First-principles data

formula	symmetry	functional	volume [Å³/atom]	experiment
Sr2CaZn9	C2/m	SevenNet-l3i5 (machine-learned potential)	20.5	-
BiAs3Te3	Cm	SG4	26.5	-
GaAsO4	C2221	r²SCAN	14.8	GaAsO4 (P3121): volume 13.63 Å³/atom (293 K, diffraction)
RuIrO4	I41md	r2SCAN+rVV10	10.4	-
Zr2CoSi2	C2/m	GGA-PBEsol	15.6	-
CuCo2As2O8	P-1	HSE	12.2	-
KLi2VO4	I-42m	r²SCAN	12.4	-
Sc4AsPSb2	P4/mmm	r²SCAN	22.6	-
Bi2AsS	R-3m	r²SCAN	26.2	-
Zr5TiC6	C2/m	PET-OMAD-S (machine-learned potential)	12.3	-
Pu2AsP	P4/mmm	SevenNet-0 (machine-learned potential)	24.2	-
NaLuSeS	P2/m	PET-OMAD-S (machine-learned potential)	22.8	-